{"formula": "HgZn5Te6 (mercury zinc telluride)", "sg": "R3", "case": "gallium dopant on a zinc site (Ga(Zn)) (site 1 of 3), 1 in 10", "xc": "TM", "calculated largest eigenvalue gap in the neighborhood of the Fermi level [eV]": 0.747, "calculated HOMO-LUMO gap [eV]": 0.000}
{"formula": "GaAl7P7As", "sg": "Cm", "xc": "hybrid DFT (HSE06)", "calculated largest eigenvalue gap in the neighborhood of the Fermi level [eV]": 2.174, "calculated HOMO-LUMO gap [eV]": 2.174}
{"formula": "Fr3As (francium arsenide)", "sg": "P63/mmc", "xc": "HISS", "calculated bandgap energy [eV]": 0.00}
{"formula": "Ti2Nb2CN3", "sg": "C2/m", "xc": "r2SCAN+SOC", "DOS within ~0.2 eV of EF [states/eV per atom]": 0.325}
{"formula": "W-Pt-Al compound WPt2Al4", "sg": "C2/m", "xc": "DFT-PBEsol", "calculated bandgap energy [eV]": 0.00}
{"formula": "Au-Cu compound Au8Cu", "sg": "I4/mmm", "case": "(001) surface, 3.9 Å film", "xc": "DFT (r2SCAN)", "mean distance to the closest neighbouring atom [Å]": 2.739, "film thickness (nucleus to nucleus) [Å]": 1.988, "shortest nearest-neighbor distance [Å]": 2.649}
{"formula": "Au5BiS4 (gold bismuth sulfide)", "sg": "P-1", "case": "(100) surface, 12.1 Å film", "xc": "hybrid DFT (HSE06)", "calculated bandgap energy [eV]": 1.12}
{"formula": "Y-Au-Hg compound Y2Au2Hg3", "sg": "C2/m", "xc": "hybrid DFT (HSE06)", "formation enthalpy [eV/atom]": -0.59}
{"formula": "Ti-V-Rh compound Ti3VRh4", "sg": "I4/mmm", "xc": "DFT-PBEsol", "remark": "doubtful: the cell and its end members may not have kept one structure", "ΔE_mix vs. P4/mmm TiRh and P4/mmm VRh [meV atom⁻¹]": 27.35}
{"formula": "RbHg2InTe4 (rubidium mercury indium telluride)", "sg": "I222", "case": "(010) surface, 4.4 Å film", "xc": "hybrid DFT (HSE06)", "calculated bandgap energy [eV]": 2.80}
{"formula": "In2Si2O7", "sg": "Fd-3m", "experiment": "In2Si2O7 (C2/m): volume = 11.89 Å³/atom (300 K, diffraction)", "xc": "rSCAN", "volume per atom [Å³/atom]": 9.5}
{"formula": "MgSbSe2Br", "case": "(110) thin film, about 11 Å thick (on the ordered crystal's own axes), with I for the outermost Br", "xc": "HISS+SOC", "calculated lowest direct bandgap [eV]": 2.540}
{"formula": "Li2SnGeS4", "sg": "Cm", "xc": "mTASK", "calculated largest eigenvalue gap in the neighborhood of the Fermi level [eV]": 3.063, "calculated HOMO-LUMO gap [eV]": 3.063}
{"formula": "TlSnCl3 (thallium tin chloride)", "sg": "R3c", "case": "bismuth dopant on a tin site (Bi(Sn)), 1 in 6", "xc": "DFT (r2SCAN)", "highest spin magnetic moment among all atomic sites [μB]": 0.335}
{"formula": "Hf3Zr2Se10 (hafnium zirconium selenide)", "case": "freestanding sheet", "xc": "optB86b-vdW", "IP [eV]": 5.60}
{"formula": "VMoO5 (vanadium molybdenum oxide)", "sg": "P4/n", "experiment": "a = 6.608 Å", "xc": "r2SCAN+rVV10", "a [Å]": 6.534}
{"formula": "Sc4PtAu2Zn", "sg": "R-3m", "case": "(11-20) surface, 4.7 Å film", "xc": "hybrid DFT (HSE06)", "remark": "doubtful: it includes the strain energy of another functional's geometry", "surface energy σ [J/m2]": 1.25}
{"formula": "Mg3CdZn3O7 (magnesium cadmium zinc oxide)", "sg": "R3m", "case": "neutral magnesium antisite on the zinc site (Mg(Zn)) (site 1 of 3), 42-atom cell, from the pure elements", "xc": "hybrid DFT (HSE06)", "remark": "doubtful: it includes the strain energy of another functional's geometry", "defect formation enthalpy ΔHf [eV]": -2.30}
{"formula": "MgCd2O3", "sg": "Cmc21", "case": "(100) surface, 5.3 Å film", "xc": "DFT (LDA)", "calculated lowest direct bandgap [eV]": 1.136}
{"formula": "VSnS4 (vanadium tin sulfide)", "sg": "P2/c", "case": "freestanding sheet, 1 layer", "xc": "rVV10", "remark": "doubtful: the gap is so narrow that the bands may be crossed or inverted", "calculated bandgap energy [eV]": 0.02}
{"formula": "ScAlCl6 (scandium aluminum chloride)", "sg": "R3", "case": "freestanding sheet, 2 layers", "xc": "DFT (LDA)", "E_vac − E_CBM [eV]": 4.51}
{"formula": "Cs2PtHgBr6 (cesium platinum mercury bromide)", "sg": "I4/mmm", "case": "neutral missing bromine atom (v(Br)) (next to 1 Pt), 30-atom cell", "xc": "TASK", "total spin moment ms of the cell [μB]": 1.002, "highest spin magnetic moment among all atomic sites [μB]": 0.436}
{"formula": "Au-Al compound Au4Al3", "sg": "I4/mmm", "case": "(110) surface, 9.8 Å film", "xc": "SCAN+rVV10", "electron work function [eV]": 4.90}
{"formula": "In3PAs2", "sg": "P3m1", "case": "neutral missing indium atom (v(In)) (site 6 of 6), 48-atom cell", "xc": "DFT (LDA)", "remark": "doubtful: the moment doesn't fit the electron count, so bands are partly filled on this k-mesh", "total spin moment ms of the cell [μB]": 0.556, "highest spin magnetic moment among all atomic sites [μB]": 0.068}
{"formula": "La8Te3S9", "sg": "C2", "xc": "PET-OMat-S+D3(BJ) (machine-learned potential)", "incompressibility [GPa]": 38}
{"formula": "Ga4As2PBi", "sg": "P-42m", "xc": "hybrid DFT (HSE06)", "calculated bandgap energy [eV]": 0.39}
{"formula": "Rh-Zn-Sn compound RhZnSn", "sg": "F-43m", "case": "(110) surface, 8.6 Å film", "xc": "DFT (r2SCAN)", "surface energy σ [J/m2]": 1.09}
{"formula": "NbCoGe (niobium cobalt germanide)", "sg": "Pnma", "case": "(010) surface, 7.4 Å film", "xc": "r2SCAN+rVV10", "DOS within ~0.2 eV of EF [states/eV per atom]": 0.954}
{"formula": "TiSnS3Se", "sg": "Pm", "xc": "PET-OMat-S+D3(BJ) (machine-learned potential)", "remark": "without LO-TO splitting", "highest Γ-point phonon frequency [1/cm]": 362}
{"formula": "normal spinel Mg2SnO4", "xc": "PBEsol+D3(BJ)", "remark": "doubtful: it includes the strain energy of another functional's geometry", "formation enthalpy [eV/atom]": -2.38}
{"formula": "La-Y-Ag compound LaYAg2", "sg": "Fm-3m", "case": "(110) surface, 10.4 Å film", "xc": "r2SCAN+SOC", "remark": "doubtful: it includes the strain energy of another functional's geometry", "surface energy σ [J/m2]": 0.91}
{"formula": "Ba2Ga3Si (barium gallium silicide)", "sg": "Fmmm", "xc": "DFT-PBEsol", "DOS within ~0.4 eV of EF [states/eV per atom]": 0.524}